Computed values

Formula	Space group	System	Theory	Remark	Maximum zone-center phonon frequency (no LO-TO splitting) [cm^-1]	measured
MoSe$_{2}$ (molybdenum selenide)	-	2D sheet	PBEsol	without LO-TO splitting	356	-
trigonal Al1 B1 Sb2	P3m1	-	r2SCAN	without LO-TO splitting	546	-
orthorhombic IrPdSi$_{2}$ (iridium palladium silicide)	Pmn2$_{1}$	-	SevenNet-0 (machine-learned potential)	doubtful: it relaxed to a cell whose proportions differ from the given one's by over 8%; without LO-TO splitting	327	-
monoclinic SnMoO$_{5}$ (tin molybdenum oxide)	Pm	-	PET-OMAD-S (machine-learned potential)	without LO-TO splitting	857	-
orthorhombic Ta-W-Ru compound TaWRu	Amm2	-	MACE-MPA-0 (machine-learned potential)	without LO-TO splitting	174	-
zinc-blende CdTe	-	-1% uniaxial strain along [111]	bond-order (force field)	without LO-TO splitting	186	unstrained CdTe (F-43m): highest zone-centre phonon 141 cm⁻¹ (Raman scattering)
WC-type NbN	-	-	PBEsol	without LO-TO splitting	548	-
InGaS2	P-6m2	on the lattice of InGaSe2	PET-OMAD-S+D3(BJ) (machine-learned potential)	without LO-TO splitting	310	-
trigonal AgCuCl$_{2}$ (silver copper chloride)	P3m1	-	PET-OMat-S (machine-learned potential)	without LO-TO splitting	245	-
monoclinic Li$_{2}$TaNbO$_{6}$ (lithium tantalum niobium oxide)	C2	-	SevenNet-l3i5+D3(BJ) (machine-learned potential)	without LO-TO splitting	743	-
orthorhombic Rh-Cu compound RhCu$_{3}$	Cmmm	+1.5% biaxial strain in the (001) plane	PBEsol	without LO-TO splitting	265	-
tetragonal Hf$_{3}$Zr$_{3}$RuN$_{7}$ (hafnium zirconium ruthenium nitride)	I4mm	-	PET-OMAD-S (machine-learned potential)	without LO-TO splitting	743	-